{"formula": "hafnium titanium vanadium oxide (HfTi₂VO₈)", "sg": "#47", "case": "sheared by +5.4% between the [010] and [001] axes", "xc": "DFT-r2SCAN", "total magnetic moment per atom [μ_B/atom]": 0.08}
{"formula": "B₂PN", "sg": "#115", "xc": "GFN1-xTB (tight binding)", "remark": "doubtful", "me* [m_0]": 0.62}
{"formula": "copper niobium oxide (CuNbO₃)", "sg": "#167", "case": "-2% (0001) biaxial strain", "xc": "DFT-PBE", "lattice constant a [Å]": 5.106, "cell length c [Å]": 14.75, "mass density [g/cc]": 6.117, "mean nearest-neighbour (NN) spacing [Å]": 1.966, "shortest O–X distance (X in the first shell) [Å]": 1.954, "maximum first-shell bond length around oxygen [Å]": 2.010}
{"formula": "bronze-phase titanium dioxide", "case": "-3% axial strain in the [010] direction", "xc": "DFT-r2SCAN", "lattice constant a [Å]": 12.39, "cell length b [Å]": 3.631, "cell length c [Å]": 6.612, "mass density [g/cc]": 3.740, "mean nearest-neighbour (NN) spacing [Å]": 1.844, "shortest Ti–X distance (X in the first shell) [Å]": 1.770, "observed": "TiO2 (C2/m): a = 12.197, b = 3.754, c = 6.535 Å (on the paper's own axes); unstrained TiO2 (TiO2(B), monoclinic, C2/m): density = 3.73 g/cm³"}
{"formula": "calcium titanium tantalum oxide (Ca₂TiTaO₆)", "sg": "#123", "case": "at 12 GPa", "xc": "DFT-PBEsol", "lattice constant a [Å]": 3.854, "cell length c [Å]": 7.709, "mass density [g/cc]": 5.872, "mean nearest-neighbour (NN) spacing [Å]": 2.050, "average nearest-neighbor distance at the 12-coordinate Ca site [Å]": 2.731}
{"formula": "SnTiS₂Se₂", "case": "two-dimensional crystal", "xc": "DFT (LDA)", "electronic DOS in a window of about ±0.2 eV centered on the Fermi energy [states/eV per atom]": 0.218}
{"formula": "SnSi₃O₈", "sg": "#156", "xc": "revTPSS", "me* [m_0]": 0.77}
{"formula": "Cu2CdTiS4", "sg": "I-42m", "case": "-2.25% biaxial strain in the (110) plane, other dimensions held", "xc": "PET-MAD-S 1.6 (machine-learned potential)", "E_strained − E_unstrained [meV/atom]": 11.26, "half-trace of the in-plane stress tensor (compression negative) [GPa]": -4.252}